According to MACE-MPA-0 (machine-learned potential), orthorhombic W2Mo2Ge3Si5 (Amm2, no. 38) has a bulk modulus B0 of 225 GPa.
According to PW91, tetragonal KMgSb (P4/nmm, no. 129) has a bulk modulus B0 of 23 GPa.
At the optB88-vdW level, Mg3ZnO4 (P4/mmm) shows a bulk modulus B0 of 153 GPa.
According to DFT (PBE), Mg4Al6O12S (I-43m) (on the lattice of Cd4Al6O12S) has a bulk modulus B0 of 59 GPa.
According to optB86b-vdW, fcc Co has a bulk modulus B0 of 227 GPa. When Co (Fm-3m) is measured, the bulk modulus is 182 GPa (300 K).
According to MACE-MPA-0 (machine-learned potential), orthorhombic CdHg2S3 (C222, no. 21) has a bulk modulus B0 of 49 GPa.
At the PET-MAD-S 1.6 (machine-learned potential) level, rhombohedral Hf2Mo2CN3 (R-3m, no. 166) shows a bulk modulus B0 of 248 GPa.
According to non-SCC DFTB (tight binding), α-quartz SiO2 has a bulk modulus B0 of 25 GPa. In experiments on it, the bulk modulus is 39 GPa (quartz, 298 K).
At the Tersoff (force field) level, Ge3Si7 (Cm) shows a bulk modulus B0 of 91 GPa.
According to MACE-MPA-0+D3(BJ) (machine-learned potential), monoclinic InGa2AlO6 (Cm, no. 8) has a bulk modulus B0 of 142 GPa.
According to SevenNet-l3i5+D3(BJ) (machine-learned potential), hexagonal InGaSSe (P-6m2, no. 187) has a bulk modulus B0 of 35 GPa.
At the PET-MAD-S 1.6 (machine-learned potential) level, monoclinic InSc3Al2N6 (Cm, no. 8) shows a bulk modulus B0 of 170 GPa.
According to SevenNet-0 (machine-learned potential), rhombohedral ordered Sc0.75In0.25N (R-3m, no. 166) has a bulk modulus B0 of 177 GPa.
At the SevenNet-0 (machine-learned potential) level, Ca3BPO3 (P63/mmc) shows a bulk modulus B0 of 58 GPa.
At the DFT (PBEsol) level, trigonal In2GaN3 (P3m1, no. 156) shows a bulk modulus B0 of 147 GPa.
At the PET-OMat-S+D3(BJ) (machine-learned potential) level, trigonal CdHgZnSe3 (P3m1, no. 156) shows a bulk modulus B0 of 51 GPa.
At the SevenNet-l3i5+D3(BJ) (machine-learned potential) level, zinc-blende ZnO shows a bulk modulus B0 of 142 GPa. Experiment gives ZnO (wurtzite, P63mc) a bulk modulus of 139 GPa (low-temperature limit).
According to DFT (PBEsol), simple cubic Si has a bulk modulus B0 of 110 GPa. Measurements on Si (Fd-3m) find a bulk modulus of 97.8 GPa.
At the DFT (PBEsol) level, B2 VFe shows a bulk modulus B0 of 229 GPa. As measured, it has a bulk modulus of 176 GPa (ultrasonic pulse-echo).
At the PET-OMAD-S+D3(BJ) (machine-learned potential) level, orthorhombic YSc4N5 (Immm, no. 71) shows a bulk modulus B0 of 202 GPa.
At the DFT (PBEsol) level, orthorhombic InS (started as Pnnm) shows a bulk modulus B0 of 33 GPa.
According to PET-MAD-S 1.6 (machine-learned potential), trigonal ZrSiC2 (P3m1, no. 156) has a bulk modulus B0 of 163 GPa.
According to SevenNet-l3i5 (machine-learned potential), tetragonal Ca2TiVO6 (P4/mmm, no. 123) has a bulk modulus B0 of 172 GPa.
According to r2SCAN+rVV10, trigonal Te has a bulk modulus B0 of 24 GPa. In experiments on it, the bulk modulus is 24 GPa.